Computed values

Sc7AsS5(001) slab (space group Cmcm), a half layer of ScAs termination above Sc by r2SCAN meta-GGA → WF 3.21 eV
kagome iron monostannide(10-10) slab (space group P6/mmm), a half layer of FeSn termination above Sn by r2SCAN meta-GGA → WF 4.32 eV [measured: FeSn (hexagonal kagome (alternating Fe3Sn and Sn2 layers), P6/mmm): work function = 4.1 eV (film, (0001) face, secondary electron cut-off photoemission)]
FeB-type thorium monosilicide(100) slab, Th termination above Si by r2SCAN meta-GGA → WF 2.69 eV
B2 ScAg(111) slab (space group Pm-3m), Sc termination above Ag by r2SCAN meta-GGA → WF 2.83 eV
RhTaO4 (space group I41md), (101) surface, ending in half a plane of Rh over O by r2SCAN meta-GGA → WF 5.64 eV
intermetallic La3Co2Ga3(20-1) slab (space group C2/m), LaGa termination above Co by r2SCAN meta-GGA → WF 3.17 eV
iridium germanide (Ir4Ge5) (space group P-4c2), (001) surface plane, a half layer of IrGe2 termination above Ir by r2SCAN meta-GGA → WF 4.80 eV
lanthanum molybdenum oxide (La2Mo2O7) (space group Pnnm), (100) surface plane, O termination above La by r2SCAN meta-GGA → WF 3.71 eV